DFT results

DFT-PBEsol run on monoclinic Pt2AuAg8(100) [C2/m, #12], t_film = 14.0 Å finished: WF = 5.04 eV
OFR2 run on tetragonal RuFeIr6 [P4/mmm, #123], Os dopant on a Fe site (OsFe), sublattice concentration 1/4 (remark: doubtful: it includes the strain energy of another functional's geometry) finished: substitution energy E_sub = 0.00 eV
vdW-DF2 run on orthorhombic Hf2TiN(010) [Immm, #71], t_film = 8.1 Å finished: WF = 3.08 eV
DFT-HSE06 run on rhombohedral Cs2Rb2HgBi2(11-20) [R-3m, #166], t_film = 9.5 Å finished: surface energy = 0.20 J/m^2
DFT-HSE06 run on cubic BN, Ga dopant on a B site (GaB), sublattice concentration 1/27 finished: substitution energy E_sub = 5.08 eV
TM run on tetragonal Pt3Cu2 [P4/m, #83], neutral Cu-on-Pt antisite (CuPt) (next to 4 Cu and 8 Pt), 30-atom supercell finished: N(E) within ~0.4 eV of EF = 0.952 states/eV per atom
DFT-HSE06 run on orthorhombic Sr3AsSb [Pmmn, #59] finished: calculated bandgap energy = 1.44 eV
DFT-r2SCAN run on monoclinic ZrNbVGe6 [P2, #3] finished: density ρ = 7.620 g cm⁻³, average nearest-neighbor distance ⟨dNN⟩ = 2.638 angstrom, a = 4.960 angstrom, b-axis lattice constant = 6.793 angstrom, lattice parameter c = 4.988 angstrom, ∠(a, c) of the conventional cell = 119.6 degrees
DFT-PBEsol run on cubic ReSeTe(110) [F-43m, #216], t_film = 9.0 Å finished: WF = 4.90 eV
SOGGA run on Bi6Sb4SeS [C2/m] finished: ΔEf = -0.05 eV atom⁻¹
r²SCAN+D3(BJ)-ATM run on tetragonal YSeF [P4/nmm, #129] finished: volume = 17.5 Å³ per atom [expt.: YSeF (Pnma): volume 21.28 Å³/atom (diffraction)]
DFT-PBEsol run on monoclinic LaPbO2Cl(001) [P21/m, #11], t_film = 15.8 Å finished: surface energy = 0.39 J/m^2